Calculated properties

[HSE06+D3] NOF in P2₁2₁2₁: volume per atom = 16.5 Å³ per atom
[DFT (r2SCAN)] TiTa3 in C2/m: volume per atom = 17.8 Å³ per atom
[DFT (r2SCAN)] AuIrS₂ in R3̄m: volume per atom = 19.2 Å³ per atom
[DFT (r2SCAN)] ScS in P6₃/mmc: volume per atom = 17.8 Å³ per atom [observed: ScS (Fm-3m): volume = 17.23 Å³/atom (diffraction)]